Relaxed structures from a DFT study of Cr on Sb's site in Sb2S3 (Pnma)

They can include metastable forms and reference structures, such as a clean host or a free molecule. Learned potentials proposed many of the starting structures, and made any amorphous part.

A periodic cell (CrS36Sb23, charge +3), relaxed in r2SCAN+rVV10 with forces of up to 0.16 eV/Å left:
60
Lattice="0 0 -11.2231 0 -11.4668 0 -11.522 0 0" pbc="T T T"
Sb -3.542 -10.301 -11.196
Sb -5.602 -6.952 -10.547
Sb -9.393 -6.763 -10.436
Sb -1.805 -6.856 -10.342
S -5.941 -1.398 -10.195
S -2.067 -1.427 -10.17
S -9.722 -1.399 -10.144
S -9.808 -9.249 -9.873
S -1.472 -9.303 -9.822
S -5.769 -9.242 -9.512
Sb -7.816 -2.532 -8.918
Sb -3.978 -2.499 -8.931
Sb -0.107 -2.526 -8.918
S -3.665 -6.457 -8.678
S -7.695 -6.33 -8.664
S -11.433 -6.279 -8.632
S -7.768 -0.56 -7.317
S -3.959 -0.55 -7.332
S -0.116 -0.552 -7.328
Sb -11.449 -8.369 -7.181
Sb -7.609 -8.425 -7.194
Sb -3.762 -8.504 -7.084
S -9.699 -3.489 -6.599
S -5.838 -3.492 -6.552
S -2.045 -3.499 -6.595
S -5.688 -7.291 -6.047
S -1.85 -7.326 -5.855
S -9.547 -7.274 -5.839
Sb -9.709 -1.238 -5.611
Sb -5.883 -1.23 -5.575
Sb -2.023 -1.244 -5.622
Sb -7.773 -4.566 -4.847
Sb -3.927 -4.583 -4.846
Sb -0.09 -4.578 -4.81
S -11.464 -10.096 -4.585
S -7.637 -10.013 -4.499
S -3.748 -10.041 -4.449
S -3.958 -2.367 -3.77
S -7.761 -2.332 -3.822
S -0.103 -2.324 -3.828
Sb -9.569 -8.821 -3.535
Sb -1.807 -8.874 -3.401
Sb -5.695 -8.89 -3.133
S -5.858 -5.319 -3.096
S -1.985 -5.252 -3.067
S -9.684 -5.211 -3.075
S -5.713 -10.945 -1.715
S -9.845 -10.682 -1.553
Sb -5.825 -3.329 -1.593
Sb -1.992 -3.233 -1.561
S -1.495 -10.698 -1.519
Sb -9.677 -3.206 -1.532
S -11.331 -7.836 -1.277
S -3.777 -8.009 -0.968
S -7.563 -7.926 -1.012
Cr -11.289 -9.644 -0.331
S -3.893 -4.353 -0.263
S -7.813 -4.378 -0.229
S -0.056 -4.28 -0.241
Sb -7.532 -10.206 -0.015

A periodic cell (CrS36Sb23, charge +1, atomic moments summing to 1.9 μB), relaxed in r2SCAN+rVV10 with forces of up to 0.14 eV/Å left:
60
Lattice="0 0 -11.2231 0 -11.4668 0 -11.522 0 0" pbc="T T T"
Sb -1.907 -6.876 -10.568
Sb -5.755 -6.958 -10.455
Sb -9.614 -6.91 -10.524
S -9.629 -1.398 -10.162
S -5.793 -1.446 -10.174
S -1.95 -1.419 -10.163
S -9.818 -9.267 -9.729
S -1.692 -9.221 -9.733
S -5.772 -9.205 -9.455
Sb -7.71 -2.533 -8.917
Sb -3.863 -2.543 -8.915
Sb -0.021 -2.52 -8.915
S -11.509 -6.263 -8.756
S -7.746 -6.337 -8.73
S -3.798 -6.342 -8.723
S -7.69 -0.536 -7.368
S -3.86 -0.538 -7.379
S -0.014 -0.529 -7.359
Sb -11.513 -8.26 -7.185
Sb -7.695 -8.344 -7.18
Sb -3.832 -8.342 -7.184
S -5.763 -3.456 -6.599
S -1.928 -3.451 -6.6
S -9.613 -3.442 -6.592
S -5.763 -7.271 -5.965
S -9.583 -7.187 -5.924
S -1.923 -7.184 -5.931
Sb -9.612 -1.174 -5.618
Sb -5.773 -1.189 -5.63
Sb -1.942 -1.184 -5.631
Sb -11.517 -4.562 -4.831
Sb -7.686 -4.568 -4.841
Sb -3.829 -4.572 -4.838
S -0.006 -10.023 -4.551
S -7.705 -10.063 -4.505
S -3.8 -10.063 -4.495
S -7.668 -2.304 -3.863
S -3.864 -2.309 -3.855
S -0.011 -2.292 -3.858
Sb -9.612 -8.914 -3.298
Sb -1.897 -8.943 -3.287
Sb -5.762 -8.985 -3.246
S -9.598 -5.18 -3.086
S -5.763 -5.242 -3.096
S -1.916 -5.192 -3.082
S -5.758 -10.977 -1.749
S -9.806 -10.811 -1.61
S -1.7 -10.822 -1.583
Sb -9.586 -3.151 -1.577
Sb -5.757 -3.236 -1.573
Sb -1.913 -3.164 -1.574
S -11.507 -7.836 -1.127
S -7.669 -8.023 -1.016
S -3.851 -8.029 -1.01
S -7.696 -4.306 -0.302
S -3.815 -4.295 -0.305
S -11.495 -4.231 -0.305
Cr -11.509 -9.887 -0.154
Sb -7.747 -10.301 -0.018
Sb -3.753 -10.299 0

A periodic cell (CrS36Sb23, charge -1, atomic moments summing to 3.3 μB), relaxed in r2SCAN+rVV10:
60
Lattice="0 0 -11.2231 0 -11.4668 0 -11.522 0 0" pbc="T T T"
Sb -9.671 -6.925 -10.672
Sb -1.827 -6.924 -10.659
Sb -5.749 -6.926 -10.377
S -5.796 -1.467 -10.146
S -9.626 -1.403 -10.149
S -1.973 -1.427 -10.14
S -9.77 -9.229 -9.71
S -1.721 -9.228 -9.712
S -5.759 -9.181 -9.409
Sb -7.719 -2.565 -8.909
Sb -3.871 -2.578 -8.903
Sb -0.026 -2.526 -8.924
S -11.509 -6.257 -8.805
S -7.697 -6.276 -8.722
S -3.797 -6.298 -8.724
S -3.866 -0.554 -7.376
S -7.703 -0.546 -7.375
S -0.02 -0.526 -7.367
Sb -7.666 -8.26 -7.231
Sb -3.817 -8.279 -7.208
Sb -11.498 -8.207 -7.2
S -5.774 -3.454 -6.584
S -1.92 -3.451 -6.589
S -9.622 -3.45 -6.584
S -5.735 -7.276 -5.916
S -9.586 -7.153 -5.925
S -1.889 -7.158 -5.93
Sb -9.626 -1.169 -5.625
Sb -5.791 -1.175 -5.623
Sb -1.954 -1.171 -5.628
Sb -7.692 -4.57 -4.836
Sb -3.838 -4.573 -4.839
Sb -0.002 -4.564 -4.819
S -7.721 -10.078 -4.522
S -3.804 -10.088 -4.524
S -0.008 -10.039 -4.55
S -7.685 -2.298 -3.867
S -3.863 -2.299 -3.871
S -0.012 -2.286 -3.848
Sb -5.769 -9.054 -3.238
Sb -9.623 -8.984 -3.238
Sb -1.916 -8.993 -3.24
S -9.593 -5.171 -3.071
S -5.761 -5.212 -3.084
S -1.932 -5.166 -3.071
S -5.747 -11.026 -1.741
S -9.759 -10.912 -1.625
S -1.754 -10.917 -1.614
Sb -5.754 -3.189 -1.56
Sb -9.578 -3.127 -1.578
Sb -1.923 -3.122 -1.577
S -11.506 -7.696 -1.181
S -7.664 -8.071 -1.033
S -3.846 -8.069 -1.02
S -7.678 -4.274 -0.305
S -3.819 -4.271 -0.306
S -11.509 -4.175 -0.293
Cr -11.51 -10.006 -0.123
Sb -7.79 -10.319 -0.002
Sb -3.722 -10.321 0

A periodic cell (CrS36Sb23, charge -3, atomic moments summing to 3.3 μB), relaxed in r2SCAN+rVV10 with forces of up to 0.17 eV/Å left:
60
Lattice="0 0 -11.2231 0 -11.4668 0 -11.522 0 0" pbc="T T T"
S -10.484 -0.85 -10.822
Sb -1.771 -7.026 -10.677
Sb -9.538 -6.927 -10.575
Sb -5.644 -6.988 -10.452
S -2.295 -1.44 -10.207
S -6.04 -1.5 -10.068
S -1.663 -9.34 -9.741
S -9.639 -9.217 -9.657
S -5.727 -9.208 -9.414
Sb -11.054 -2.402 -9.061
Sb -4.065 -2.621 -9.011
S -11.47 -6.274 -8.827
S -7.654 -6.271 -8.762
S -3.701 -6.347 -8.774
Sb -7.95 -2.792 -8.699
Sb -7.632 -8.305 -7.295
S -7.793 -0.669 -7.322
S -11.415 -0.555 -7.301
S -3.916 -0.634 -7.318
Sb -3.736 -8.298 -7.217
Sb -11.447 -8.218 -7.207
S -1.927 -3.543 -6.501
S -9.598 -3.508 -6.359
S -5.786 -3.539 -6.406
S -5.649 -7.225 -5.995
S -9.542 -7.107 -5.991
S -1.829 -7.139 -5.933
Sb -1.983 -1.272 -5.633
Sb -5.774 -1.252 -5.536
Sb -9.632 -1.158 -5.536
S -7.674 -9.977 -4.68
Sb -7.747 -4.606 -4.702
Sb -3.889 -4.603 -4.693
Sb -0.158 -4.591 -4.665
S -3.767 -10.068 -4.562
S -11.468 -9.952 -4.573
S -3.858 -2.278 -3.786
S -7.665 -2.35 -3.672
S -0.062 -2.302 -3.724
Sb -9.522 -8.837 -3.361
Sb -5.71 -9.039 -3.29
Sb -1.87 -8.959 -3.224
S -9.645 -5.202 -2.966
S -5.741 -5.223 -2.919
S -1.984 -5.156 -2.91
S -9.54 -10.833 -1.886
S -5.757 -11.042 -1.839
S -1.743 -10.96 -1.709
Sb -9.687 -3.072 -1.614
Sb -5.825 -3.153 -1.449
Sb -1.972 -3.018 -1.297
S -11.437 -7.932 -1.154
S -3.803 -8.093 -1.052
S -7.573 -8.043 -1.044
Cr -11.297 -10.142 -0.202
S -3.867 -4.311 -0.188
S -11.506 -4.214 -0.225
S -7.768 -4.201 -0.234
Sb -7.709 -10.349 -0.121
Sb -3.585 -10.423 -0.02

A periodic cell (CrS36Sb23, charge -2, atomic moments summing to 0.9 μB), relaxed in r2SCAN+rVV10 with forces of up to 0.16 eV/Å left:
60
Lattice="0 0 -11.2231 0 -11.4668 0 -11.522 0 0" pbc="T T T"
S -10.578 -0.767 -10.823
Sb -1.73 -6.995 -10.675
Sb -9.52 -6.899 -10.611
Sb -5.607 -7.016 -10.514
S -2.35 -1.433 -10.219
S -6.073 -1.508 -10.056
S -1.562 -9.362 -9.807
S -9.7 -9.24 -9.794
S -5.691 -9.241 -9.464
Sb -11.105 -2.339 -9.053
Sb -4.089 -2.626 -9.003
S -3.649 -6.42 -8.802
S -11.434 -6.29 -8.83
S -7.644 -6.346 -8.803
Sb -7.98 -2.762 -8.705
Sb -7.594 -8.34 -7.284
S -7.816 -0.668 -7.292
S -3.939 -0.635 -7.305
S -11.453 -0.529 -7.272
Sb -3.723 -8.359 -7.227
Sb -11.424 -8.257 -7.214
S -1.95 -3.548 -6.48
S -5.809 -3.555 -6.402
S -9.638 -3.508 -6.351
S -5.65 -7.263 -6.044
S -1.823 -7.166 -5.967
S -9.504 -7.137 -6.019
Sb -2.006 -1.264 -5.617
Sb -5.806 -1.26 -5.547
Sb -9.662 -1.177 -5.499
Sb -7.76 -4.595 -4.701
Sb -3.898 -4.584 -4.691
Sb -0.158 -4.587 -4.679
S -7.648 -9.997 -4.595
S -11.432 -9.915 -4.589
S -3.699 -10.085 -4.513
S -3.883 -2.277 -3.769
S -7.692 -2.349 -3.669
S -0.086 -2.309 -3.709
Sb -9.513 -8.776 -3.364
Sb -5.667 -9.038 -3.252
Sb -1.821 -8.897 -3.244
S -9.667 -5.207 -2.953
S -5.78 -5.232 -2.923
S -1.989 -5.164 -2.909
S -5.717 -11.05 -1.817
S -9.647 -10.734 -1.805
S -1.583 -10.881 -1.657
Sb -9.699 -3.103 -1.587
Sb -5.846 -3.173 -1.446
Sb -1.999 -3.044 -1.321
S -11.417 -7.946 -1.16
S -7.535 -8.05 -1.063
S -3.756 -8.078 -1.065
Cr -11.339 -10.066 -0.185
S -3.891 -4.32 -0.178
S -7.782 -4.225 -0.218
S -0.004 -4.207 -0.192
Sb -7.697 -10.345 -0.104
Sb -3.551 -10.407 -0.02

A periodic cell (CrS36Sb23, charge -2, atomic moments summing to 3.7 μB), relaxed in r2SCAN+rVV10 with forces of up to 0.17 eV/Å left:
60
Lattice="0 0 -11.2231 0 -11.4668 0 -11.522 0 0" pbc="T T T"
Sb -9.676 -6.927 -10.675
Sb -1.845 -6.943 -10.683
Sb -5.75 -6.946 -10.363
S -1.998 -1.418 -10.164
S -5.785 -1.463 -10.136
S -9.616 -1.389 -10.147
S -9.776 -9.252 -9.731
S -1.723 -9.249 -9.747
S -5.77 -9.197 -9.39
Sb -7.745 -2.582 -8.91
Sb -3.868 -2.588 -8.933
Sb -11.514 -2.545 -8.934
S -11.516 -6.26 -8.822
S -7.713 -6.28 -8.728
S -3.771 -6.315 -8.738
S -7.719 -0.559 -7.367
S -3.856 -0.565 -7.37
S -0.008 -0.545 -7.369
Sb -7.668 -8.261 -7.212
Sb -3.78 -8.293 -7.205
Sb -11.502 -8.192 -7.185
S -9.62 -3.47 -6.555
S -5.784 -3.46 -6.586
S -1.903 -3.465 -6.576
S -5.727 -7.271 -5.94
S -9.613 -7.13 -5.903
S -1.88 -7.138 -5.92
Sb -9.617 -1.181 -5.612
Sb -5.783 -1.189 -5.621
Sb -1.951 -1.177 -5.64
Sb -7.699 -4.584 -4.82
Sb -3.835 -4.568 -4.814
Sb -0.005 -4.568 -4.783
S -7.719 -10.064 -4.551
S -0.01 -10.028 -4.553
S -3.803 -10.073 -4.542
S -3.862 -2.281 -3.878
S -7.676 -2.3 -3.845
S -0.009 -2.289 -3.797
Sb -9.627 -8.96 -3.273
Sb -5.774 -9.044 -3.254
Sb -1.925 -8.969 -3.244
S -5.745 -5.195 -3.059
S -9.578 -5.18 -3.047
S -1.948 -5.144 -3.041
S -5.753 -11.019 -1.761
S -9.739 -10.907 -1.665
S -1.777 -10.919 -1.641
Sb -9.576 -3.106 -1.582
Sb -5.742 -3.165 -1.531
Sb -1.941 -3.076 -1.537
S -11.501 -7.708 -1.205
S -7.661 -8.057 -1.032
S -3.851 -8.068 -1.047
S -7.673 -4.268 -0.295
S -3.829 -4.273 -0.269
S -11.501 -4.152 -0.289
Cr -11.508 -10.022 -0.165
Sb -3.728 -10.351 -0.004
Sb -7.806 -10.316 -0.012

A periodic cell (CrS36Sb23, atomic moments summing to 2.6 μB), relaxed in r2SCAN+rVV10 with forces of up to 0.42 eV/Å left:
60
Lattice="0 0 -11.2231 0 -11.4668 0 -11.522 0 0" pbc="T T T"
Sb -9.632 -6.891 -10.578
Sb -1.873 -6.898 -10.571
Sb -5.747 -6.948 -10.452
S -9.651 -1.399 -10.163
S -5.792 -1.45 -10.159
S -1.942 -1.422 -10.156
S -9.793 -9.247 -9.722
S -1.708 -9.247 -9.711
S -5.764 -9.185 -9.433
Sb -3.863 -2.551 -8.909
Sb -7.721 -2.536 -8.92
Sb -0.026 -2.538 -8.911
S -11.51 -6.256 -8.769
S -7.73 -6.299 -8.741
S -3.777 -6.317 -8.734
S -7.704 -0.535 -7.375
S -3.857 -0.542 -7.375
S -0.016 -0.538 -7.365
Sb -7.678 -8.288 -7.223
Sb -3.814 -8.305 -7.202
Sb -11.499 -8.235 -7.171
S -9.612 -3.452 -6.592
S -5.771 -3.454 -6.612
S -1.922 -3.455 -6.598
S -5.743 -7.262 -5.96
S -9.583 -7.16 -5.916
S -1.895 -7.166 -5.923
Sb -9.619 -1.177 -5.625
Sb -5.784 -1.185 -5.636
Sb -1.948 -1.182 -5.627
Sb -11.518 -4.554 -4.834
Sb -7.683 -4.566 -4.843
Sb -3.835 -4.567 -4.839
S -0.014 -10.014 -4.562
S -7.735 -10.075 -4.5
S -3.802 -10.084 -4.51
S -7.675 -2.3 -3.869
S -3.864 -2.297 -3.877
S -0.009 -2.287 -3.853
Sb -9.631 -8.929 -3.275
Sb -1.92 -8.936 -3.282
Sb -5.771 -9.026 -3.236
S -9.591 -5.171 -3.082
S -5.756 -5.221 -3.089
S -1.924 -5.173 -3.083
S -5.748 -11.011 -1.752
S -9.808 -10.857 -1.609
S -1.72 -10.862 -1.601
Sb -5.748 -3.199 -1.569
Sb -9.577 -3.136 -1.582
Sb -1.917 -3.139 -1.576
S -11.519 -7.904 -1.085
S -7.657 -8.047 -1.017
S -3.854 -8.048 -1.004
S -7.676 -4.275 -0.303
S -3.811 -4.278 -0.301
S -11.504 -4.216 -0.315
Cr 0 -9.987 -0.094
Sb -7.774 -10.31 -0.014
Sb -3.74 -10.316 -0.01

A periodic cell (CrS36Sb23, charge +2, atomic moments summing to 1.2 μB), relaxed in r2SCAN+rVV10:
60
Lattice="0 0 -11.2231 0 -11.4668 0 -11.522 0 0" pbc="T T T"
Sb -5.771 -7.004 -10.576
Sb -9.601 -6.84 -10.414
Sb -1.951 -6.828 -10.425
S -9.606 -1.382 -10.172
S -5.771 -1.446 -10.18
S -1.939 -1.402 -10.162
S -9.86 -9.239 -9.775
S -1.678 -9.223 -9.776
S -5.777 -9.186 -9.443
Sb -7.692 -2.531 -8.93
Sb -3.843 -2.543 -8.923
Sb -0.001 -2.514 -8.948
S -7.806 -6.304 -8.727
S -3.739 -6.329 -8.7
S -0.014 -6.242 -8.691
S -7.681 -0.537 -7.365
S -3.845 -0.541 -7.359
S -0.003 -0.53 -7.354
Sb -7.7 -8.361 -7.212
Sb -3.845 -8.386 -7.198
Sb -11.518 -8.294 -7.141
S -9.58 -3.486 -6.585
S -5.758 -3.47 -6.588
S -1.918 -3.484 -6.593
S -5.769 -7.249 -6.061
S -9.607 -7.217 -5.871
S -1.925 -7.248 -5.85
Sb -9.605 -1.217 -5.64
Sb -5.766 -1.208 -5.619
Sb -1.92 -1.222 -5.636
Sb -11.512 -4.563 -4.819
Sb -7.682 -4.57 -4.836
Sb -3.824 -4.57 -4.836
S -0.013 -10.052 -4.591
S -7.728 -10.031 -4.507
S -3.82 -10.041 -4.516
S -11.518 -2.293 -3.838
S -7.649 -2.318 -3.829
S -3.864 -2.307 -3.846
Sb -9.649 -8.919 -3.354
Sb -1.899 -8.925 -3.376
Sb -5.772 -8.983 -3.165
S -5.747 -5.279 -3.077
S -9.597 -5.195 -3.072
S -1.908 -5.188 -3.073
S -5.767 -10.991 -1.739
S -9.846 -10.775 -1.6
S -1.692 -10.782 -1.594
Sb -5.742 -3.274 -1.576
Sb -9.584 -3.161 -1.586
Sb -1.903 -3.16 -1.57
S -0.01 -7.832 -1.277
S -7.655 -8.018 -1.004
S -3.881 -8.021 -1.009
S -7.689 -4.29 -0.276
S -3.771 -4.312 -0.274
S -11.495 -4.21 -0.285
Cr -0.01 -9.752 -0.243
Sb -7.79 -10.313 -0.005
Sb -3.731 -10.313 -0.009

A periodic cell (CrS36Sb23, charge +3), relaxed in r2SCAN+rVV10 with forces of up to 0.14 eV/Å left:
60
Lattice="0 0 -11.2231 0 -11.4668 0 -11.522 0 0" pbc="T T T"
Sb -7.588 -10.363 -11.222
Sb -3.896 -10.347 -11.206
Sb -11.513 -10.267 -11.137
Sb -9.468 -6.829 -10.506
Sb -2.049 -6.81 -10.494
Sb -5.757 -6.811 -10.325
S -9.637 -1.412 -10.21
S -5.795 -1.444 -10.213
S -1.956 -1.426 -10.21
S -5.745 -9.102 -9.301
S -9.909 -8.916 -9.132
S -1.597 -8.906 -9.116
Sb -7.717 -2.498 -8.915
Sb -3.86 -2.505 -8.909
Sb -0.031 -2.471 -8.936
S -11.482 -5.945 -8.67
S -7.712 -6.229 -8.6
S -3.809 -6.208 -8.601
Cr -0.002 -7.766 -7.723
S -7.706 -0.502 -7.373
S -3.862 -0.502 -7.38
S -0.019 -0.478 -7.376
Sb -7.762 -8.418 -7.336
Sb -3.783 -8.389 -7.334
S -9.605 -3.444 -6.659
S -5.776 -3.44 -6.662
S -1.939 -3.437 -6.672
S -9.966 -7.652 -6.204
S -1.561 -7.554 -6.248
S -5.737 -7.338 -5.964
Sb -9.635 -1.189 -5.657
Sb -1.933 -1.192 -5.668
Sb -5.785 -1.199 -5.616
Sb -7.7 -4.586 -4.963
Sb -3.841 -4.58 -4.944
Sb -0.001 -4.625 -4.889
S -7.698 -9.99 -4.519
S -3.824 -9.983 -4.543
S -11.506 -10.164 -4.311
S -7.674 -2.363 -3.897
S -3.882 -2.359 -3.883
S -0.018 -2.369 -3.901
Sb -5.757 -8.677 -3.62
Sb -1.867 -8.959 -3.214
Sb -9.634 -8.946 -3.194
S -9.607 -5.276 -3.184
S -5.77 -5.293 -3.195
S -1.923 -5.277 -3.183
S -5.738 -10.811 -1.666
S -9.54 -10.932 -1.64
S -1.979 -10.921 -1.647
Sb -5.758 -3.352 -1.629
Sb -9.607 -3.261 -1.647
Sb -1.911 -3.263 -1.65
S -11.515 -8 -0.926
S -7.694 -7.974 -0.794
S -3.806 -7.958 -0.769
S -11.514 -4.319 -0.377
S -7.724 -4.39 -0.31
S -3.781 -4.405 -0.321

A periodic cell (CrS36Sb23, charge +1, atomic moments summing to 1.9 μB), relaxed in r2SCAN+rVV10 with forces of up to 0.18 eV/Å left:
60
Lattice="0 0 -11.2231 0 -11.4668 0 -11.522 0 0" pbc="T T T"
Sb -11.501 -10.256 -11.21
Sb -7.587 -10.285 -11.213
Sb -5.783 -6.871 -10.387
Sb -9.596 -6.792 -10.441
Sb -2.003 -6.844 -10.365
S -5.779 -1.466 -10.199
S -9.629 -1.432 -10.215
S -1.952 -1.436 -10.209
S -5.777 -9.147 -9.412
S -9.831 -8.95 -9.191
S -1.668 -8.981 -9.1
Sb -0.02 -2.505 -8.951
Sb -7.72 -2.539 -8.934
Sb -3.848 -2.548 -8.934
S -0.014 -6.022 -8.698
S -7.702 -6.23 -8.607
S -3.871 -6.232 -8.612
Cr -11.521 -7.958 -7.621
S -7.695 -0.532 -7.403
S -3.849 -0.546 -7.396
S -0.013 -0.495 -7.4
Sb -7.791 -8.37 -7.273
Sb -3.698 -8.337 -7.168
S -9.595 -3.455 -6.659
S -5.771 -3.468 -6.661
S -1.915 -3.455 -6.656
S -9.86 -7.566 -6.057
S -1.694 -7.366 -6.052
S -5.763 -7.27 -5.871
Sb -9.628 -1.195 -5.674
Sb -5.777 -1.211 -5.652
Sb -1.928 -1.199 -5.661
Sb -7.665 -4.602 -4.915
Sb -3.831 -4.6 -4.928
Sb -0.004 -4.634 -4.906
S -7.684 -10.057 -4.485
S -3.864 -10.047 -4.528
S -0.006 -10.196 -4.397
S -11.519 -2.358 -3.922
S -7.685 -2.344 -3.909
S -3.848 -2.338 -3.927
Sb -5.775 -8.711 -3.6
Sb -9.651 -8.962 -3.26
Sb -1.879 -8.946 -3.325
S -9.596 -5.265 -3.165
S -5.75 -5.233 -3.16
S -1.913 -5.248 -3.169
S -9.58 -10.938 -1.687
S -1.966 -10.906 -1.702
S -5.726 -10.833 -1.656
Sb -9.589 -3.235 -1.667
Sb -1.901 -3.22 -1.651
Sb -5.742 -3.247 -1.616
S -7.736 -7.984 -0.87
S -0.019 -7.982 -0.934
S -3.775 -7.95 -0.825
S -11.511 -4.281 -0.379
S -7.668 -4.31 -0.35
S -3.79 -4.343 -0.349
Sb -3.887 -10.293 -0.003

A periodic cell (CrS36Sb23, charge -1, atomic moments summing to 3.3 μB), relaxed in r2SCAN+rVV10 with forces of up to 0.14 eV/Å left:
60
Lattice="0 0 -11.2231 0 -11.4668 0 -11.522 0 0" pbc="T T T"
Sb -5.748 -6.918 -10.459
Sb -9.64 -6.77 -10.267
Sb -1.846 -6.765 -10.279
S -9.621 -1.46 -10.223
S -5.798 -1.458 -10.216
S -1.965 -1.46 -10.217
S -5.756 -9.154 -9.442
S -9.772 -9.002 -9.163
S -1.745 -9.009 -9.184
Sb -7.718 -2.57 -8.975
Sb -3.868 -2.567 -8.969
Sb -0.029 -2.592 -8.986
S -11.519 -6.008 -8.674
S -7.656 -6.213 -8.575
S -3.849 -6.213 -8.589
Cr -11.511 -8.264 -7.464
S -7.7 -0.56 -7.429
S -3.863 -0.555 -7.431
S -0.014 -0.531 -7.442
Sb -7.742 -8.29 -7.15
Sb -3.747 -8.28 -7.149
S -9.615 -3.466 -6.679
S -5.772 -3.479 -6.663
S -1.925 -3.464 -6.688
S -9.72 -7.445 -5.921
S -1.77 -7.424 -5.931
S -5.736 -7.241 -5.79
Sb -9.641 -1.196 -5.706
Sb -5.78 -1.217 -5.683
Sb -1.917 -1.198 -5.709
Sb -7.682 -4.618 -4.926
Sb -3.857 -4.611 -4.922
Sb -0.003 -4.633 -4.928
S -0.012 -10.169 -4.491
S -7.671 -10.104 -4.484
S -3.878 -10.102 -4.475
S -0.014 -2.344 -3.956
S -7.694 -2.34 -3.942
S -3.849 -2.332 -3.944
Sb -9.646 -8.914 -3.406
Sb -1.899 -8.92 -3.395
Sb -5.777 -8.847 -3.381
S -9.606 -5.219 -3.161
S -5.763 -5.21 -3.152
S -1.922 -5.216 -3.161
S -9.599 -10.897 -1.716
S -5.761 -10.913 -1.679
S -1.921 -10.891 -1.696
Sb -9.585 -3.175 -1.663
Sb -1.919 -3.178 -1.658
Sb -5.752 -3.192 -1.632
S -7.695 -7.985 -0.913
S -3.825 -7.978 -0.908
S -11.509 -7.925 -0.898
S -7.675 -4.293 -0.382
S -3.827 -4.294 -0.377
S -11.512 -4.245 -0.392
Sb -7.645 -10.262 -0.031
Sb -11.515 -10.198 0
Sb -3.865 -10.245 -0.001

A periodic cell (CrS36Sb23, charge -3, atomic moments summing to 3.3 μB), relaxed in r2SCAN+rVV10 with forces of up to 0.12 eV/Å left:
60
Lattice="0 0 -11.2231 0 -11.4668 0 -11.522 0 0" pbc="T T T"
Sb -3.808 -10.378 -11.153
Sb -7.749 -10.154 -11.21
Sb -5.706 -6.942 -10.375
Sb -9.525 -6.901 -10.303
S -1.946 -1.602 -10.217
S -9.656 -1.544 -10.223
S -5.8 -1.528 -10.194
Sb -1.718 -6.888 -10.097
S -9.548 -9.231 -9.487
S -5.861 -9.249 -9.462
Sb -3.882 -2.674 -8.977
Sb -0.004 -2.708 -8.946
Sb -7.73 -2.626 -8.93
S -1.6 -8.989 -8.785
S -7.638 -6.305 -8.572
S -11.282 -6.221 -8.482
S -3.969 -6.194 -8.541
S -7.717 -0.559 -7.474
S -3.84 -0.642 -7.472
S -0.027 -0.642 -7.521
Sb -3.811 -8.285 -7.176
Sb -7.705 -8.375 -6.992
Cr -11.513 -8.092 -6.967
S -5.798 -3.475 -6.695
S -1.915 -3.52 -6.663
S -9.607 -3.443 -6.653
S -9.551 -7.195 -5.827
S -5.802 -7.244 -5.76
S -2.136 -7.164 -5.767
Sb -5.74 -1.243 -5.661
Sb -1.91 -1.214 -5.728
Sb -9.604 -1.021 -5.729
S -11.441 -9.943 -5.282
Sb -3.791 -4.671 -4.894
Sb -7.681 -4.575 -4.925
Sb -11.451 -4.549 -4.936
S -3.867 -10.243 -4.783
S -7.882 -10.162 -4.638
S -3.855 -2.326 -3.957
S -7.675 -2.292 -3.929
S -0.022 -2.309 -3.908
Sb -9.784 -8.954 -3.728
Sb -2.404 -8.712 -3.459
Sb -5.367 -8.814 -3.375
S -9.584 -5.187 -3.154
S -1.928 -5.204 -3.157
S -5.768 -5.231 -3.135
S -9.835 -10.927 -1.841
S -2.022 -10.861 -1.792
S -5.51 -10.843 -1.675
Sb -9.583 -3.175 -1.618
Sb -5.743 -3.219 -1.639
Sb -1.915 -3.19 -1.606
S -7.666 -7.967 -1.027
S -0.097 -7.909 -0.79
S -3.625 -8.002 -0.505
S -3.83 -4.352 -0.378
S -11.507 -4.344 -0.42
S -7.67 -4.31 -0.372
Sb -0.053 -10.288 -0.175

A periodic cell (CrS36Sb23, charge -2, atomic moments summing to 3.8 μB), relaxed in r2SCAN+rVV10 with forces of up to 0.13 eV/Å left:
60
Lattice="0 0 -11.2231 0 -11.4668 0 -11.522 0 0" pbc="T T T"
Sb -5.684 -6.979 -10.52
Sb -9.607 -6.91 -10.381
Sb -1.746 -6.926 -10.174
S -9.636 -1.476 -10.185
S -5.779 -1.468 -10.167
S -1.942 -1.509 -10.171
S -5.763 -9.264 -9.589
S -9.563 -9.235 -9.541
S -1.653 -9.049 -8.925
Sb -7.706 -2.586 -8.94
Sb -3.869 -2.605 -8.925
Sb -0.024 -2.639 -8.94
S -7.652 -6.306 -8.695
S -3.946 -6.231 -8.668
S -11.351 -6.254 -8.57
S -7.706 -0.573 -7.391
S -3.843 -0.596 -7.388
S -0.016 -0.61 -7.407
Sb -3.859 -8.264 -7.169
Sb -7.678 -8.279 -7.121
Cr -0.11 -8.081 -6.961
S -9.606 -3.485 -6.617
S -5.775 -3.489 -6.641
S -1.92 -3.509 -6.609
S -9.563 -7.285 -5.881
S -5.823 -7.182 -5.823
S -2.15 -7.107 -5.832
Sb -9.618 -1.193 -5.675
Sb -5.764 -1.255 -5.615
Sb -1.935 -1.221 -5.644
S -0.126 -9.76 -5.027
Sb -11.467 -4.596 -4.866
Sb -3.776 -4.641 -4.869
Sb -7.642 -4.63 -4.848
S -3.875 -10.07 -4.644
S -7.7 -10.078 -4.47
S -7.668 -2.333 -3.873
S -3.849 -2.322 -3.876
S 0 -2.331 -3.877
Sb -2.008 -8.848 -3.551
Sb -9.643 -8.848 -3.527
Sb -5.731 -8.925 -3.274
S -9.581 -5.211 -3.091
S -5.759 -5.246 -3.079
S -1.91 -5.208 -3.106
S -1.883 -10.931 -1.922
S -5.631 -10.986 -1.778
S -9.752 -10.926 -1.849
Sb -9.574 -3.164 -1.575
Sb -5.745 -3.204 -1.613
Sb -1.918 -3.187 -1.571
S -7.673 -8.064 -1.131
S -3.733 -8.012 -0.915
S -0.069 -7.953 -0.914
S -11.506 -4.306 -0.342
S -7.672 -4.288 -0.317
S -3.827 -4.319 -0.329
Sb -0.021 -10.285 -0.163
Sb -3.814 -10.325 -0.118
Sb -7.768 -10.247 -0.009
